Calculated properties

Q: What does TPSS give for fluorite-type SnO₂ (space group Fm-3m)?
A: The cell volume per atom is 11.0 Å3/atom.
In the lab, SnO2 (P42/mnm) shows a volume of 11.92 Å³/atom (diffraction).

Task: estimate the GFN1-xTB (tight binding) result for zinc-blende GaAs (-1% biaxial strain in the (001) plane).
Answer: cell volume per atom 23.8 Å3/atom
As measured, unstrained GaAs (F-43m) has a volume of 22.59 Å³/atom (diffraction).

Task: estimate the DFT-LDA result for Mg3NF3 (space group Pm-3m) (+2.4% biaxial strain in the (111) plane).
Answer: cell volume per atom 10.6 Å3/atom
Measurements on unstrained Mg3NF3 (Pm-3m) find a volume of 10.71 Å³/atom (diffraction).

Q: What does GGA-PBEsol give for TiPtCoAl (space group P4mm)?
A: The cell volume per atom is 13.6 Å3/atom.

Task: estimate the vdW-DF-cx result for YNi2Si2 (space group I4/mmm).
Answer: cell volume per atom 14.7 Å3/atom
Experiment gives YNi2Si2 (I4/mmm) a volume of 14.97 Å³/atom (diffraction).

Task: estimate the GGA-PBE result for rock-salt RbF.
Answer: cell volume per atom 23.7 Å3/atom
In the lab, RbF (Fm-3m) shows a volume of 22.43 Å³/atom (diffraction).

Q: What does GGA-PBEsol give for rock-salt CsF (space group Fm-3m) (at 6 GPa)?
A: The cell volume per atom is 22.7 Å3/atom.
As measured, CsF (Fm-3m) at ambient pressure has a volume of 27.11 Å³/atom (diffraction).

Task: estimate the MACE-MPA-0+D3(BJ) (machine-learned potential) result for AlB₂N₃ (space group I-4m2) (-1.6% biaxial strain in the (001) plane).
Answer: cell volume per atom 7.1 Å3/atom

Task: estimate the DFT-LDA result for cubic CeO₂.
Answer: cell volume per atom 12.9 Å3/atom
Experiment gives it a volume of 13.19 Å³/atom (295 K, diffraction).

Task: estimate the GGA-PBE result for TiNi (space group P4/nmm).
Answer: cell volume per atom 13.7 Å3/atom
Experiment gives TiNi (P21/m) a volume of 13.73 Å³/atom (diffraction).

Q: What does PBE+D3 give for rock-salt LiBr (space group Fm-3m)?
A: The cell volume per atom is 20.0 Å3/atom.
When LiBr (Fm-3m) is measured, the volume is 20.81 Å³/atom (diffraction).

Q: What does GGA-PBEsol give for ordered Zn₀.₂₅Cd₀.₇₅Te (space group P-43m)?
A: The cell volume per atom is 32.6 Å3/atom.

Task: estimate the PET-OMAD-S (machine-learned potential) result for c-BAs (+1.2% biaxial strain in the (111) plane).
Answer: cell volume per atom 13.9 Å3/atom
As measured, unstrained BAs (F-43m) has a volume of 13.63 Å³/atom (diffraction).

Q: What does PBE+D3(BJ) give for B₂NAs (space group P-4m2) (+2% biaxial strain in the (100) plane)?
A: The cell volume per atom is 9.8 Å3/atom.

Task: estimate the GGA-PBEsol result for Ba₂NBr (space group C2/m).
Answer: cell volume per atom 28.2 Å3/atom

Q: What does DFT-LDA give for wurtzite SiGe (space group P63mc)?
A: The cell volume per atom is 20.6 Å3/atom.

Task: estimate the GGA-PBEsol result for alpha-GeTe.
Answer: cell volume per atom 26.1 Å3/atom
In experiments on GeTe (Fm-3m), the volume is 27.16 Å³/atom (diffraction).

Q: What does SCC-DFTB (tight binding) give for hexagonal diamond Si (space group P6₃/mmc) (at 4 GPa)?
A: The cell volume per atom is 19.6 Å3/atom.
Measurements on Si (Fd-3m) at ambient pressure find a volume of 20.02 Å³/atom (298 K, diffraction).

Q: What does GGA-PBE give for HfScN₂ (space group P4/mmm) (1 + 1 superlattice)?
A: The cell volume per atom is 11.5 Å3/atom.

Task: estimate the GGA-PBEsol result for B2 ScZn.
Answer: cell volume per atom 18.0 Å3/atom
In the lab, ScZn (Pm-3m) shows a volume of 18.80 Å³/atom (diffraction).

Q: What does GGA-PBE give for antifluorite Mg₂Si?
A: The cell volume per atom is 21.4 Å3/atom.
Experimentally, it has a volume of 21.22 Å³/atom (diffraction).

Task: estimate the PET-OMAD-S (machine-learned potential) result for LiCu₂Ge (space group Fm-3m).
Answer: cell volume per atom 12.2 Å3/atom
In the lab, it shows a volume of 12.78 Å³/atom (diffraction).

Task: estimate the GGA-PBE result for rhombohedral Al4C3 (space group R-3m) (-0.5% biaxial strain in the (0001) plane).
Answer: cell volume per atom 11.6 Å3/atom
Measurements on unstrained Al4C3 (R-3m) find a volume of 11.42 Å³/atom (diffraction).

Task: estimate the r²SCAN result for zinc-blende CdS (at 4 GPa).
Answer: cell volume per atom 23.9 Å3/atom
Experimentally, CdS (F-43m) at ambient pressure has a volume of 24.81 Å³/atom (diffraction).

Task: estimate the DFT-LDA result for MoRu3 (space group P-6m2).
Answer: cell volume per atom 13.6 Å3/atom

Task: estimate the PET-OMat-S+D3(BJ) (machine-learned potential) result for Al3PAs2 (space group P3m1) (-1% biaxial strain in the (10-10) plane).
Answer: cell volume per atom 21.6 Å3/atom

Q: What does PET-OMat-S (machine-learned potential) give for ordered W₀.₅Mo₀.₅N (space group P-6m2)?
A: The cell volume per atom is 10.3 Å3/atom.

Task: estimate the GGA-PBEsol result for alpha-AlF₃ (space group R-3c).
Answer: cell volume per atom 11.0 Å3/atom
Measurements on AlF3 (R-3c) find a volume of 10.90 Å³/atom (diffraction).

Task: estimate the GGA-PBEsol result for ordered Ga₀.₅Al₀.₅N (space group R3m) (+0.5% uniaxial strain along [1-100]).
Answer: cell volume per atom 11.0 Å3/atom

Task: estimate the DFT-LDA result for rock-salt BaO (space group Fm-3m).
Answer: cell volume per atom 20.3 Å3/atom

Q: What does DFT-LDA give for YInN2 (space group P3m1)?
A: The cell volume per atom is 16.1 Å3/atom.

Q: What does GGA-PBEsol give for Hf₃VN₄ (space group P4/mmm)?
A: The cell volume per atom is 10.8 Å3/atom.